A (0 1 0)-oriented surface of AuGa (space group Pnma) (5.6 Å thick layer) was studied in DFT-r2SCAN, where its work function equals 4.33 eV.
Within PW91, B1 scandium(III) nitride is found to have a density of states within about 0.2 eV of the Fermi level of 0.024 states/eV per atom.
Within DFT-PBEsol, a (0 1 0)-oriented surface of Si$_{2}$GeN$_{4}$ (space group P2$_{1}$/m) (5.9 Å thick layer) is found to have an ionization energy of 6.23 eV.
SiSSe (space group P1) was studied in DFT-PBEsol, where its volume equals 23.6 Å³/atom.
Experiment gives undoped TeO2 (P41212) a band gap of 3.58 eV (powder, 295 K, diffuse reflectance). Within HSE06@PBE, the neutral Te vacancy in paratellurite (tellurium(IV) oxide) (supercell of 24 atoms) is found to have a calculated widest gap near the Fermi level of 2.258 eV and a calculated gap between filled and empty levels of 2.258 eV.
As measured, Gd (P63/mmc) has a band gap of 0 eV (α, a metal, no gap). hcp Gd (space group P63/mmc) was studied in DFT-PBEsol, where its calculated band gap equals 0.00 eV.
Within DFT-r2SCAN, the (11-20) surface of Sn2SSe (space group R-3m) (8.4 Å film) is found to have an ionization energy of 4.74 eV.
ordered InP$_{0.8}$As$_{0.2}$ (space group Imm2) was studied in DFT-PBE, where its energy of formation equals -0.23 eV/atom.
Within DFT-PBE, the (001) surface of rutile MoO2 (space group P42/mnm) (6.4 Å film) (remark: doubtful: a missing or small moment may come from starting with too little spin, or none) is found to have a surface energy of 0.98 J/m2.
Measurements on NaCl (Fm-3m) find an electronic permittivity of 2.25 (table mostly at 300 K) and a refractive index of 1.5443 (halite, at 589 nm, 291 K). Within DFT-PBE, rocksalt common salt (space group Fm-3m) is found to have a mean electronic relative permittivity of 2.517, a long-wavelength refractive index (mean over directions) of 1.587 and a birefringence (extraordinary less ordinary index) of 0.000.
Within DFT-PBEsol, a (1 0 0)-oriented surface of InGaTe$_{5}$ (space group I-4) (4.0 Å thick layer) (remark: doubtful: the gap is so narrow that the bands may be crossed or inverted) is found to have a calculated smallest direct gap of 0.247 eV.
Within DFT-PBE, zincblende Si$_{0.5}$Ge$_{0.5}$ (space group F-43m) (remark: doubtful: it includes the strain energy of another functional's geometry) is found to have an energy of formation of 0.03 eV/atom.
Within PET-OMAD-S (machine-learned potential), YSc2InN4 (space group I-4m2) is found to have a lowest optical phonon at the zone centre (negative if imaginary) of 131.6 cm⁻¹.
Within DFT-r2SCAN, Al substituting for Ge in Li2GeO3 (space group Cmc21) (1 in 6) (remark: doubtful) is found to have a substitution energy of -0.94 eV.
Within PBE+D3(BJ), ordered BaHf$_{0.5}$Zr$_{0.5}$O$_{3}$ (space group P4/mmm) is found to have a shear modulus (Hill average) of 99.16 GPa, a Young's modulus (Hill average) of 246.1 GPa, an elastic constant C11 of 285.9 GPa, an elastic constant C12 of 109.6 GPa, an elastic constant C13 of 79.40 GPa and an elastic constant C33 of 316.5 GPa.
When AlN (wurtzite, P63mc) is measured, the electron affinity is 1.9 eV (298 K). Within DFT-PBE, a (11-20)-oriented surface of w-aluminium nitride (6.2 Å thick layer) is found to have an electron affinity of 2.92 eV.